DFT results

Calculations on trigonal AlBPSb (space group P3m1) (under biaxial strain of +2% in the (0001) plane, other dimensions fixed) with SCAN0 yield a theoretical band gap of 2.11 eV.
Calculations on La2Co2O3S2 (space group I4/mmm) with r2SCAN+rVV10 (remark: not the ground state) yield a theoretical band gap of 0.00 eV.
Calculations on monoclinic ordered In0.75Al0.25P (space group Pm) with r2SCAN+SOC yield a theoretical band gap of 1.60 eV. Experiment gives In0.75Al0.25P (alloy, P63mc) a band gap of 2.05 eV (nanostructure, 300 K, cathodoluminescence).
With rMS-RPBEl, we obtain for ScHf3Nb2 (space group P-62m) a theoretical band gap of 0.00 eV.
With HSE06+D3(BJ), we obtain for trigonal ScSnTe3 (space group P-31m) a theoretical band gap of 0.70 eV.
With DFT-LDA, we obtain for trigonal Zr3S3Se2Te (space group P3m1) (-0.8% (0001) biaxial strain) a theoretical band gap of 0.00 eV.
Calculations on trigonal MgCd2O3 (space group P-3m1) (under biaxial strain of +1.5% in the (0001) plane, other dimensions fixed) with M08-HX yield a theoretical band gap of 5.15 eV.
With HSE, we obtain for tetragonal CdSnAs2 (space group P-4m2) (-1.2% (001) biaxial strain) a theoretical band gap of 0.00 eV. In the lab, unstrained CdSnAs2 (chalcopyrite, I-42d) shows a band gap of 0.26 eV.
With r2SCANh, we obtain for trigonal Sc2Se3 (space group P-3m1) (cell parameters taken from Sc2S3) a theoretical band gap of 1.36 eV. Experiment gives unstrained Sc2Se3 (Fddd) a band gap of 2.13 eV.
With mTASK, we obtain for cubic CaO (space group Pm-3m) a theoretical band gap of 4.66 eV. Measurements on CaO (rocksalt, Fm-3m) find a band gap of 6.9 eV.
With HSE, we obtain for orthorhombic Mo2AlRh (space group Cmmm) a theoretical band gap of 0.00 eV.
Calculations on tetragonal WRu3Al2 (space group P4/mmm) (-2% (100) biaxial strain) with HSE yield a theoretical band gap of 0.00 eV.
Calculations on K6B2Sb2AsP (space group P1) with r²SCAN yield a theoretical band gap of 1.73 eV.
Calculations on orthorhombic ZnAl2O4 (space group Imma) with EV93 yield a theoretical band gap of 3.63 eV.
Calculations on NaS (space group C2/m) with LC-ωPBE yield a theoretical band gap of 7.90 eV.
Calculations on LiHgBiF6 (space group P3) with DFT-LDA yield a theoretical band gap of 3.03 eV.